{"formula": "2H-MoTe2", "sg": "P6_3/mmc", "observed": "size of the birefringence = 1.54 (roughly, negative, for light of 1,550 nm, by spectroscopic ellipsometry, on exfoliated multilayer flakes), refractive index = 3.3 (2H, at 1550 nm, along c, spectroscopic ellipsometry)", "xc": "HSE06, on the structure from r²SCAN+D4, of the electrons alone, at long wavelengths", "Δn (HSE06)": 1.426, "refractive index from the HSE06 hybrid functional": 3.840}